When tetragonal HfVN₂ (P4/mmm) is calculated with PBEsol (remark: not the ground state; doubtful: it includes the strain energy of another functional's geometry), the formation energy is -1.47 eV per atom.
We ran PBEsol on trigonal EuCdZnP₂ (P3m1) and found that its formation energy is -0.66 eV per atom.
When Ru2CoNiSi8 (P2/m) is calculated with LDA (remark: doubtful: it includes the strain energy of another functional's geometry), the formation energy is -0.43 eV per atom.
We ran PBE on orthorhombic MoWO₅ (Amm2) and found that its formation energy is -2.01 eV per atom.
When tetragonal BaTiS₃ (P4mm) is calculated with PBE, the formation energy is -1.63 eV per atom.
When monoclinic Hf₂Zr₅CN₆ (Cm) is calculated with PBE (remark: doubtful: it includes the strain energy of another functional's geometry), the formation energy is -1.69 eV per atom.
When rhombohedral TaMoCN (R3m) is calculated with MACE-MPA-0 (machine-learned potential), the formation energy is -0.52 eV per atom.
When tetragonal Zr₄CoHg (I422) is calculated with PBE, the formation energy is -0.09 eV per atom.
When trigonal HfZr₂N₃ (P3̄m1) is calculated with PBEsol, the formation energy is -1.97 eV per atom.
When orthorhombic CdInAlO₄ (Imma) is calculated with MACE-MPA-0 (machine-learned potential), the formation energy is -2.06 eV per atom.
When RbKZn2F6 (Fm-3m) is calculated with SevenNet-l3i5 (machine-learned potential), the formation energy is -2.59 eV per atom.
We ran PET-OMat-S (machine-learned potential) on Ta2Fe3Ga (P63/mmc) and found that its formation energy is -0.27 eV per atom.
When monoclinic Co₃Bi₂P₂ (C2/m) is calculated with MACE-MPA-0 (machine-learned potential), the formation energy is -0.08 eV per atom.
We ran PBEsol on tetragonal LuAgTe₂ (I4/mcm) and found that its formation energy is -0.55 eV per atom.
When hexagonal ZrSiC₂ (P6₃mc) is calculated with AM05, the formation energy is 0.02 eV per atom.
We ran PBE on hexagonal TiSTe (P6₃mc) (remark: doubtful: it includes the strain energy of another functional's geometry) and found that its formation energy is -0.93 eV per atom.
We ran rev-vdW-DF2 on tetragonal CuZr₂ (I4/mmm) (remark: doubtful: it includes the strain energy of another functional's geometry) and found that its formation energy is -0.15 eV per atom. When CuZr2 (I4/mmm) is measured, the formation enthalpy is -33 kJ/mol (by calorimetry).
When trigonal TiO₂ (P3₂21) is calculated with r2SCAN, the formation energy is -3.22 eV per atom. In the lab, TiO2 (phase not stated) shows a formation enthalpy of -944.7 kJ/mol (298 K).
When cubic YHg (Fm3̄m) is calculated with r2SCAN, the formation energy is -0.37 eV per atom.
When VIrSi (P-62m) is calculated with PET-OMat-S (machine-learned potential), the formation energy is -0.61 eV per atom.
We ran r2SCAN on monoclinic Sb₆C₅Se₅ (Cm) (remark: doubtful: it includes the strain energy of another functional's geometry) and found that its formation energy is 0.66 eV per atom.
When PbGe7 (I-42m) is calculated with r2SCAN (remark: doubtful: it includes the strain energy of another functional's geometry), the formation energy is 0.10 eV per atom.
We ran LDA on rhombohedral Cs₂Ga₂Br₃F₃ (R3m) and found that its formation energy is -2.04 eV per atom.
We ran RPBE on LiLaSn2O6 (I-42m) (remark: doubtful: it includes the strain energy of another functional's geometry) and found that its formation energy is -1.87 eV per atom.